According to HSEsol, Sr2Cu2O5 (space group Pbam) (uniaxially strained by -1.2% along [100]) (remark: doubtful) has a calculated E_g^dir of 0.720 eV.

Experiment gives Li3VO4 (Pmn21) an optical gap of 3.87 eV (single crystal, UV-visible transmission edge). According to sX-LDA, Li3VO4 (trilithium vanadate) (space group P2/c) has a calculated E_g^dir of 3.863 eV.

According to B3PW91, MgAl2PbO6 (space group P-3m1) has a calculated E_g^dir of 0.351 eV.

According to revTPSS, Mg2PbZn2Te5 (space group I-4m2) has a calculated E_g^dir of 1.665 eV.

According to DFT-r2SCAN, Mg4La4N4SO3 (space group Cm) has a calculated E_g^dir of 1.272 eV.

When HfSe2 (P-3m1) is measured, the smallest direct gap is 2.02 eV (1T, reflectivity). At the HSE06+D3 level, 1T-HfSe2 (space group P-3m1) shows a calculated E_g^dir of 2.235 eV.

At the DFT-r2SCAN level, InAl2As2Sb (space group Cm) shows a calculated E_g^dir of 1.249 eV.

According to B3PW91, C4H9NO4Se (space group Pc) (under 3 GPa) has a calculated E_g^dir of 5.377 eV.

At the r2SCAN+rVV10 level, Ge2Sn3ZnO6 (space group P4mm) shows a calculated E_g^dir of 1.318 eV.

According to RS-DDH, BaPb2Sc4O9 (space group R-3m) has a calculated E_g^dir of 3.575 eV.

According to DFT-HSE06, Rb4AuI2Cl (space group P-1) has a calculated E_g^dir of 3.746 eV.

Measurements on unstrained GeSe2 (P21/c) find a band gap of 2.5 eV (crystalline). At the evGW@r2SCAN level, GeSe2 (germanium(IV) selenide) (space group I-42d) (biaxial ε_∥ = +0.8%, (001) plane) shows a calculated E_g^dir of 3.530 eV.